DFT results

Compound & Symmetry & measured & Method & Volume [Å³/atom] \\
\hline
HfZrS4 & P21/c & - & PET-OMAD-S (machine-learned potential) & 21.6 \\
Pt & Fm-3m, #225 & volume 15.08 Å³/atom (diffraction) & PET-MAD-S 1.6 (machine-learned potential) & 15.4 \\
Ba8Bi2AsP & Amm2 & - & AM05 & 39.5 \\
PdPtTe2 & P-3m1, #164 & - & DFT-PBEsol & 21.5 \\